How well do first-principles methods describe K2Ag4Se3 (C2/m)?

Volume: expt.: 24.69 Å³/atom (diffraction) | calculated: DFT-PBE 25.93 Å³/atom; DFT-HSE06 25.68 Å³/atom; DFT-r2SCAN 25.09 Å³/atom; r2SCAN+rVV10 24.39 Å³/atom